[DFT (r2SCAN)] Hf2Pb [I4/mcm]: volume = 23 Å³ per atom
[GFN1-xTB (tight binding)] SnGe7C2 [I-4m2], +1% biaxial strain in the (100) plane: volume = 20 Å³ per atom
[PET-OMat-S (machine-learned potential)] VWIrPt [Pmmm]: volume = 15 Å³ per atom
[DFT (LDA)] rucklidgeite (Bi2PbTe4) [R-3m]: energy of formation = -0.3 eV per atom [experiment: formation enthalpy -150 kJ/mol]
[PET-OMat-S (machine-learned potential)] AuPt2Sn [P4/mmm]: lowest optical phonon at the zone centre (negative if imaginary) = 46.74 cm⁻¹
[DFT (r2SCAN)] Ge2S3SeSn2 [R3m] (remark: doubtful: it relaxed to a cell whose proportions differ from the given one's by over 8%; without LO-TO splitting): top optical phonon = 267 cm⁻¹
[MS-PBEl] CdLiNaO4Ti [I-4]: mean electron mass = 0.66 electron masses
[PET-OMat-S (machine-learned potential)] LiBTiO4 [I-4]: volume = 11 Å³ per atom
[DFT (r2SCAN)] AlCTi2 MAX phase: resistivity from phonons at 300 K (in the basal plane) = 8.384 μΩ cm, resistivity from phonons at 300 K (along c) = 32.89 μΩ cm, electron-phonon coupling constant λ = 0.161, electrons' mean free path at 300 K = 15.67 nm [experiment: resistivity 36 μΩ cm (295 K), resistivity 22.6 μΩ cm (298 K, electrical conductivity)]
[hybrid DFT (HSE06)] AuPtRhTi [Pmmm], in the ZrRhPtAu lattice (remark: without LO-TO splitting): top optical phonon = 173 cm⁻¹
[DFT (r2SCAN)] B4NbZr [Pmma], 2/2 superlattice: density of states within about 0.4 eV of the Fermi level = 0.257 states/eV per atom
[optB86b-vdW] CN3Nb3Ta [P3m1] (remark: doubtful: it includes the strain energy of another functional's geometry): energy of formation = -0.7 eV per atom